In3AsSb2 [Imm2]; PET-MAD-S 1.6+D3(BJ) (machine-learned potential); mean atomic volume: 32.1 Å³/atom
tin(IV) fluoride [No. 139], under biaxial strain of -1.6% in the (001) plane; rev-vdW-DF2; energy difference ΔE with respect to the unstrained lattice: 7.576 meV atom⁻¹; ⟨σ∥⟩ (tension positive): -4.959 GPa
osmium ruthenium arsenide (OsRu3As8) [No. 12], in the unit cell of OsRu3P8; PBEsol; average nearest-neighbor distance: 2.305 Å; average As-site bond length (4 nearest neighbors): 2.340 Å
Mg2ZrSiO6 [No. 146]; r2SCAN; mean atomic volume: 9.9 Å³/atom
niobium tungsten titanium oxide (NbWTi2O8) [No. 44], under uniaxial strain of -1% in the [010] direction; PBE; maximum distance from Ti to its first-shell neighbors: 2.046 Å; mean lateral strain ε_lat: 0.194 %
strontium copper nitride (SrCuN) [No. 194]; PBE (remark: without LO-TO splitting); highest phonon wavenumber at q = 0 (without LO–TO splitting): 263 cm^-1
sodalite-type magnesium oxide; rigid-ion Morse (force field); GH: 20.28 GPa; Young's modulus (Voigt–Reuss–Hill average): 56.75 GPa; energy difference ΔE vs. the rock salt (B1) structure: 260.7 meV atom⁻¹ [measured: MgO (Fm-3m): Young's modulus 294.7 GPa (ceramic, 298 K, density 3.506 g/cm3); MgO (periclase, Fm-3m): shear modulus 130.8 GPa (298 K)]
Nb2Mo2S5Se3 [No. 156]; PBEsol (remark: doubtful); electronic density of states near the Fermi level (within about 0.4 eV): 0.380 states/eV per atom
copper indium tin oxide (CuInSn2O6) [No. 25]; HSE03; calculated energy gap: 0.00 eV
GeBi2Te4, two-dimensional structure, -0.5% in-plane biaxial strain; PET-OMAD-S (machine-learned potential); min. optical phonon freq. at Γ (imag. as negative): 27.87 cm^-1
β′-AgZn [Pm-3m], -0.5% uniaxial strain along [111]; PBE; mean atomic volume: 16.1 Å³/atom [measured: unstrained AgZn (Pm-3m): volume 15.72 Å³/atom (diffraction)]
WMoS2Se2 [No. 187], under uniaxial strain of -0.5% in the [1-100] direction; r2SCAN+D3(BJ); a-axis lattice constant: 3.223 Å; c lattice constant: 12.70 Å; crystal density: 7.276 g/cm3; average nearest-neighbor distance: 2.463 Å; shortest center-to-vertex distance in the Mo coordination polyhedron: 2.412 Å; maximum distance from Mo to its first-shell neighbors: 2.416 Å